Net moment: theory against experiment

YbAlO3 perovskite. Calculations give 0.2 μB/atom with r²SCAN and 0.2 μB/atom with HSE06. Measurements give 0.76 μB (saturation moment per atom, 2 K, angle-dependent magnetisation at 5 T).

ilmenite NiTiO3. Calculations give 0 μB/atom with r²SCAN, 0 μB/atom with HSE06, 0.4 μB/atom with rSCAN, 0.4 μB/atom with PBEsol and 0.4 μB/atom with LDA. In the lab it is 0.446 μB (saturation moment per atom, in a saturating field, 1.5 K, pulsed-field magnetisation).

rock-salt EuS. Calculations give 3.465 μB/atom with PBEsol, 3.48 μB/atom with PBE, 3.44 μB/atom with LDA, 3.5 μB/atom with HSE06 and 3.5 μB/atom with r²SCAN. Measurements give 3.5 μB (saturation moment per atom, NaCl type, low temperature) and 3.48 μB (saturation moment per atom, NaCl type).

MnAu2 (I4/mmm). Calculations give 1.345 μB/atom with PBE, 1.403 μB/atom with r²SCAN, 1.323 μB/atom with PBEsol, 1.29 μB/atom with LDA and 1.383 μB/atom with MS-B86bl. Measurements give 1.16 μB (saturation moment per atom, in a saturating field, field-induced ferromagnetic state, above 20 kOe).

Np2C3 (I-43d). Calculations give 0 μB/atom with r²SCAN. Experiment gives 0.32 μB (saturation moment per atom, Pu2C3 type).

Co2VO4 (Fd-3m). Calculations give 0.714 μB/atom with r2SCAN+rVV10. Experiment gives 0.03 μB (saturation moment per atom, spinel).

NiMnF6 (R-3). Calculations give 0 μB/atom with PBE, 0.625 μB/atom with revPBE0, 0.625 μB/atom with sX-LDA, 0.625 μB/atom with r²SCAN and 0.625 μB/atom with HSE06. Measurements give 0.569 μB (saturation moment per atom, LiSbF6 type, 4.2 K, magnetization vs 1/H).

spinel NiFe2O4. Calculations give 0.429 μB/atom with r2SCAN+U and 0 μB/atom with r²SCAN. Experiment gives 0.329 μB (saturation moment per atom, inverse spinel, extrapolated to 0 K).

EuRhIn (Pnma). Calculations give 2.355 μB/atom with PBE+U and 2.32 μB/atom with r²SCAN. Experiment gives 2.233 μB (saturation moment per atom, 4 K, magnetisation at 5.5 T).

EuAgAs (P63/mmc). Calculations give 2.333 μB/atom with HSE06, 2.333 μB/atom with SOGGA11, 2.333 μB/atom with PBE, 2.331 μB/atom with PBEsol and 2.333 μB/atom with r²SCAN. In the lab it is 2.217 μB (saturation moment per atom, single crystal, in a saturating field, in the basal plane, 2 K, dc magnetization at 9 T) and 2.25 μB (saturation moment per atom, single crystal, in a saturating field, along c, 2 K, dc magnetization at 9 T).

NaYbSe2 (R-3m). Calculations give 0 μB/atom with r2SCAN+rVV10 and 0 μB/atom with r²SCAN. Measurements give 0.375 μB (saturation moment per atom, single crystal, in a saturating field, in the basal plane, 0.47 K, high-field magnetization) and 0.1225 μB (saturation moment per atom, single crystal, in a saturating field, along c, 0.47 K, pulsed-field magnetization).

ZrMnP (Pnma). Calculations give 0.7 μB/atom with r²SCAN, 0.647 μB/atom with PBE, 0.947 μB/atom with HSE12, 0.621 μB/atom with PBEsol and 0.789 μB/atom with HSE06. Experiment gives 0.6333 μB (saturation moment per atom, orthorhombic TiNiSi-type, single crystal, 50 K, magnetometry), 0.633 μB/atom (at 50 K, by magnetometry, on a single crystal) and 0.6 μB (saturation moment per atom, orthorhombic TiNiSi-type, 2 K, magnetometry).